{"compound": "NiPdFe6", "space_group": "P4/mmm", "system": "under biaxial strain of -1.5% in the (001) plane", "method": "DFT-PBEsol", "out-of-plane strain ε⊥ for the (001) orientation [%]": 2.831}
{"compound": "Cr7Sm2C3", "space_group": "Cmmm", "method": "DFT-PBE", "formation energy per atom [eV per atom]": 0.12}
{"compound": "cubic CaZrO3", "space_group": "Pm-3m", "system": "at 1.5 GPa", "method": "DFT-PBEsol", "volume [Å³/atom]": 13.6, "lab value": "CaZrO3 (Pm-3m) at ambient pressure: volume = 12.99 Å³/atom (diffraction)"}
{"compound": "ordered Hg0.5Zn0.5Se0.5Te0.5", "space_group": "R3m", "method": "DFT-PBEsol", "lowest Γ-point phonon frequency excluding acoustic modes (imaginary reported as negative) [cm-1]": 29.61}
{"compound": "ordered W0.8Mo0.2N", "space_group": "Cm", "method": "PET-MAD-S 1.6 (machine-learned potential)", "lowest Γ-point phonon frequency excluding acoustic modes (imaginary reported as negative) [cm-1]": 104.7}
{"compound": "ordered Mg0.5Cd0.5Al0.5Ga1.5O4", "space_group": "R3m", "method": "DFT-PBEsol", "ρ_calc [g cm⁻³]": 5.525, "mean nearest-neighbor separation [Å]": 1.970, "unit cell dimension a [Å]": 5.997, "lattice parameter c [Å]": 14.50, "avg. NN distance at the Al site (6 neighbors) [Å]": 1.943}
{"compound": "fluorite-type SnO2", "space_group": "Fm-3m", "method": "DFT-r2SCAN", "bulk modulus B0 [GPa]": 228, "lab value": "SnO2 (P42/mnm): bulk modulus = 212.3 GPa (adiabatic)"}
{"compound": "Nb2Zr2HfN5", "space_group": "I4mm", "system": "10 GPa", "method": "MS2", "volume [Å³/atom]": 11.0}
{"compound": "SnNaP", "space_group": "P63mc", "method": "r2SCAN+D3(BJ)", "GH [GPa]": 23.87, "Young's modulus E in the Hill approximation [GPa]": 58.84, "C11 [GPa]": 91.67, "C12 [GPa]": 21.26, "C13 [GPa]": 17.71}
{"compound": "ordered Mg3P0.5As1.5", "space_group": "R-3m", "method": "DFT-PBEsol", "theoretical smallest direct gap [eV]": 0.749}
{"compound": "PbGaIr2", "space_group": "P-6m2", "method": "PET-OMAD-S (machine-learned potential)", "GH [GPa]": 33.09, "Young's modulus E in the Hill approximation [GPa]": 92.52, "C11 [GPa]": 156.2, "C12 [GPa]": 138.1, "C13 [GPa]": 137.3, "C33 [GPa]": 261.4}
{"compound": "CoTi", "space_group": "Pm-3m", "method": "DFT-PBEsol", "unit cell dimension a [Å]": 2.936, "ρ_calc [g cm⁻³]": 7.010, "mean nearest-neighbor separation [Å]": 2.542, "shortest Ti nearest-neighbour distance [Å]": 2.542, "longest Ti bond length in the first coordination shell [Å]": 2.542, "lab value": "a = 2.991 Å"}
{"compound": "Al3NiCo", "space_group": "R3m", "system": "under biaxial strain of -2% in the (0001) plane", "method": "PET-OMat-S (machine-learned potential)", "volume [Å³/atom]": 13.4}
{"compound": "InB2N2As", "space_group": "Cm", "method": "PET-OMAD-S (machine-learned potential)", "volume [Å³/atom]": 16.1}
{"compound": "Sb4GaVO10", "space_group": "Cm", "method": "DFT-PBE", "volume [Å³/atom]": 15.4}
{"compound": "RhIr2NbO8", "space_group": "Imm2", "method": "MACE-MPA-0 (machine-learned potential)", "bulk modulus B0 [GPa]": 233}
{"compound": "AuInCu6S4", "space_group": "R-3", "method": "DFT-PBEsol", "remark": "doubtful", "N(E) within ~0.4 eV of EF [states/eV per atom]": 0.225}
{"compound": "ordered In0.5Al0.5", "space_group": "R-3m", "method": "DFT-PBE", "remark": "without LO-TO splitting", "highest optical phonon frequency at Γ [cm-1]": 193}
{"compound": "Al3Ga2BAs6", "space_group": "P3m1", "method": "PET-OMAD-S (machine-learned potential)", "formation energy per atom [eV per atom]": -0.20}
{"compound": "SnK4P2", "space_group": "R-3m", "method": "PET-OMat-S (machine-learned potential)", "C44 [GPa]": 7.39, "Voigt-Reuss-Hill Poisson ratio ν_VRH": 0.259, "polycrystalline longitudinal elastic wave velocity vl [km/s]": 3.286, "isotropic aggregate VS [km/s]": 1.875, "ΘD (elastic) [K]": 184.4}
{"compound": "AlLaK2Te4", "space_group": "C2/m", "method": "DFT-PBEsol", "lowest Γ-point phonon frequency excluding acoustic modes (imaginary reported as negative) [cm-1]": 44.51}
{"compound": "ordered SnS0.5SeTe0.5", "space_group": "P3m1", "method": "PBE+D3(BJ)", "volume [Å³/atom]": 25.7}
{"compound": "CoIrAl2", "space_group": "P4/mmm", "method": "DFT-PBEsol", "(ρλ)_avg over directions [10⁻¹⁶ Ω m²]": 19.74, "basal-plane ρλ [10⁻¹⁶ Ω m²]": 17.45, "bulk resistivity × MFP, c direction [10⁻¹⁶ Ω m²]": 26.77}
{"compound": "InBSb2", "space_group": "P3m1", "method": "PET-OMat-S (machine-learned potential)", "C44 [GPa]": 20.15}